Calculated properties

Q: What does r2SCAN give for YAuO2 [#194]?
A: The aa component of the lattice thermal conductivity tensor at 300 K (BTE with r2SCAN force constants) is 9.05 W m⁻¹ K⁻¹, the component of the lattice thermal conductivity tensor along b at 300 K (DFT-r2SCAN, BTE) is 9.05 W m⁻¹ K⁻¹, the κL along c at 300 K (r2SCAN-BTE) is 8.93 W m⁻¹ K⁻¹, the thermal-conductivity-weighted median phonon mean free path at 300 K from r2SCAN BTE calculations is 28.4 nm, the r2SCAN-BTE orientationally averaged lattice thermal conductivity at 300 K in the isotopically pure limit is 9.02 W m⁻¹ K⁻¹ and the four-phonon contribution to the total scattering rate of heat-carrying phonons at 300 K (BTE, r2SCAN) is 13.0 %.

Q: What does r²SCAN+rVV10 give for Zn3MnS4 [#156]?
A: The magnetic moment is 0.0 μ_B/atom.

Q: What does r2SCAN give for Y6In2O [#225]?
A: The bulk modulus B is 65 GPa.

Q: What does DD-RSH-CAM with spin-orbit coupling give for Ag2ZnSiTeSe3 [#8]?
A: The theoretical energy gap is 1.4 eV.

Q: What does r2SCAN give for Ti3MoGa2 [P-3m1]?
A: The intermediate-to-maximum principal plasma frequency ratio is 0.86, the solar absorptance αs (flat surface) is 44 %, the T_vis (daylight, 10 nm thick film) is 15 %, the −ε′/ε″ (633 nm) is 0.00, the 633 nm reflectivity is 57 % and the 633 nm reflectivity contrast between light polarizations is 6 points.

Q: What does r²SCAN+U give for Zn3MnFe8O16 [P-4m2]?
A: The modulus of rigidity (G) is 72 GPa and the Young modulus is 192 GPa.

Q: What does HSE06, on the structure from r²SCAN give for orthorhombic cadmium orthostannate?
A: The high-frequency dielectric constant (HSE06) is 4.36.

Task: estimate the r2SCAN result for a Rb2OsO5(112) slab [#107].
Answer: surface energy γ 0.2 J/m2

Q: What does r2SCAN give for Sr4Tl2N [I41/amd]?
A: The formation energy per atom is -0.6 eV atom⁻¹.

Task: estimate the HSE06 with independent particles result for Bi2SeS2 [#62] (wavelength: 589).
Answer: ion-clamped IPA dielectric constant computed on HSE06 bands 10.28

Q: What does r2SCAN give for CuMg2InSe4 [Pmn21]?
A: The bulk modulus B is 54 GPa.

Task: estimate the r2SCAN result for YScAl [#194] (remark: the magnetic order is undecided).
Answer: highest magnetic moment on any atom 0.19 μ_B, saturation magnetization 0.10 T, abs(P(EF)) 41 % and FM stabilisation energy against the most favourable competing order 2 meV per magnetic atom

Q: What does r2SCAN give for antiperovskite Mn3SnN [#221]?
A: The modulus of rigidity (G) is 59 GPa and the Young modulus is 145 GPa.

Task: estimate the r²SCAN+rVV10 result for Al2CTe [#122].
Answer: κL along the highest-κ direction at 300 K (r2SCAN, BTE) 22.92 W m⁻¹ K⁻¹

Task: estimate the r2SCAN result for RhPd2Be3 [#164].
Answer: magnetic moment 0.0 μ_B/atom

Task: estimate the HSE06 result for CsMgP [P4/nmm].
Answer: theoretical energy gap 2.0 eV

Task: estimate the the Bethe-Salpeter equation (on r²SCAN's bands, from G0W0's gap) result for Sr2Si5N8 [#31].
Answer: theoretical optical gap (first bright exciton, based on the G₀W₀ band gap) 5.09 eV

Task: estimate the r2SCAN result for the (0001) surface of ZnWN2 [P63/mmc].
Answer: surface energy γ 1.5 J/m2

Q: What does PBEsol give for a ZrTi2Sb(111) slab [#63]?
A: The workfunction is 3.6 eV.

Task: estimate the r2SCAN result for Ga2GeS [I-42d].
Answer: formation energy per atom -0.4 eV atom⁻¹

Q: What does r²SCAN with the coupling to phonons give for B19 MoRh?
A: The Sommerfeld coefficient γ (r2SCAN, SOC-corrected where applicable) is 5.60 mJ/(mol K²).

Q: What does r2SCAN give for Zr3C2Bi [P63/mmc]?
A: The modulus of rigidity (G) is 83 GPa and the Young modulus is 210 GPa.

Task: estimate the r2SCAN result for Ba5AlI4 [#87].
Answer: RMS Fermi velocity vF,rms 4.02 10⁵ m/s, unscreened plasma frequency along a 1.64 eV, plasma energy along the b direction 1.64 eV and ħω_p,c 2.05 eV

Q: What does Boltzmann equation in r²SCAN+rVV10, with Be's mass set to 112.4 give for CuBe2GaTe4 [I-42m] (temperature: 300, mass of: Be, mass: 112.4)?
A: The relative coherence contribution to the lattice thermal conductivity at 300 K (BTE, r2SCAN, one element's mass changed) is 0.68 %, the 4-phonon to total scattering rate ratio τ_4ph⁻¹/τ_tot⁻¹ for heat-carrying modes with one element's mass rescaled (phonon BTE, r2SCAN, 300 K) is 10.2 %, the mean free path above which phonons carry half of the heat at 300 K (Boltzmann transport equation, r²SCAN, altered mass for one element) is 125.2 nm, the BTE-calculated LTC along the a axis at 300 K using r2SCAN with one element assigned a different mass is 14.17 W m⁻¹ K⁻¹, the κl,b (300 K, BTE, r2SCAN, mass substitution on one element) is 14.17 W m⁻¹ K⁻¹ and the κph ∥ c (300 K, phonon BTE, DFT-r2SCAN, modified mass for one element) is 12.77 W m⁻¹ K⁻¹.

Task: estimate the r2SCAN result for a monoclinic bismuth scandium oxide(111) slab.
Answer: ionization energy 5.5 eV

Task: estimate the r2SCAN result for a caesium chromate(001) slab [#62] (nonmagnetic calculation).
Answer: surface energy γ 0.2 J/m2

Task: estimate the r2SCAN result for strontium bismuth niobium oxide [#139].
Answer: theoretical density 7.38 g/cc, E_hull (compound itself excluded from the hull) 25 meV per atom and cohesive energy Ec 5.67 eV atom⁻¹
As measured, SrBi2Nb2O9 (orthorhombic Aurivillius, Cmc21) has a density of 7.293 g/cm³ (ceramic, X-ray density, XRD Rietveld refinement).

Task: estimate the r2SCAN result for Sc3ReO [#12].
Answer: mean atomic volume 16 Å³ per atom

Task: estimate the HSE06, on the structure from r²SCAN+U, of the electrons alone, at long wavelengths result for cryolite-type Na3TiF6.
Answer: double refraction 0.007 and refractive index n 1.400
Experiment gives it a refractive index of 1.382 (powder, at 589 nm, least principal value, optical microscopy).

Q: What does r²SCAN's bands fitted to HSE06's (with spin-orbit coupling) give for InSiSe3 [P-31m]?
A: The band gap used in the calculation (HSE06 with spin-orbit coupling) is 1.62 eV.

Task: estimate the r²SCAN+rVV10 result for LiCa3Te4 [#221].
Answer: spin polarization P of the electric current (P < 0 for minority spin) -58 %, RMS Fermi velocity vF,rms 2.88 10⁵ m/s, lowest plasma frequency ωp along any direction 1.93 eV, ρλ product 40.3 10⁻¹⁶ Ω m², best-axis ρλ product 40.3 10⁻¹⁶ Ω m² and resistivity–mean free path product along the least favorable axis 40.3 10⁻¹⁶ Ω m²

Task: estimate the r²SCAN+rVV10 result for potassium beryllium fluoroborate [#155].
Answer: formation energy per atom -3.1 eV atom⁻¹